DFT results

Formula  Space group  Case  Functional  Volume [Å³/atom]  experiment
TeSe₂  No. 164  -  rev-vdW-DF2  27.0  -
YbSbSe₃  No. 14  -  r2SCAN+D4  24.5  -
rhombohedral LaFeO3  R-3c  -  hybrid DFT (HSE06)  12.1  LaFeO3 (Pnma): volume 12.10 Å³/atom (50 K, diffraction)
In₁₀MgSe₈S₈  No. 166  -  DFT (r2SCAN)  24.8  -
CuFe₃Sr₂As₄  No. 132  -  DFT (r2SCAN)  20.0  -
CuIr  No. 164  no spin  DFT (r2SCAN)  13.1  -
Ti₆Sc₂N₇  No. 225  -  DFT (r2SCAN)  10.6  -
Cu₃NiReTi₃  No. 99  -  DFT (r2SCAN)  13.4  -
AlGa₁₁O₁₈  No. 143  -  DFT (r2SCAN)  9.5  -
Sn₇In₃₂TeS₃₂  No. 1  -  HSEsol  26.4  -
Ti₃Sc₂RbN₆  No. 156  -  DFT (r2SCAN)  11.5  -
KLa3PdPtTe3  P-3m1  -  r2SCAN+rVV10  32.0  -
Sn₃Th₅  No. 193  -  DFT (r2SCAN)  31.3  volume 30.53 Å³/atom (diffraction)
Zr₆ThLa₆SrN₁₄  No. 148  -  DFT (r2SCAN)  15.1  -
Ta₃ScC₄  No. 166  -  DFT-PBEsol  11.2  -
MnTiSi  No. 189  -  DFT (r2SCAN)  14.3  -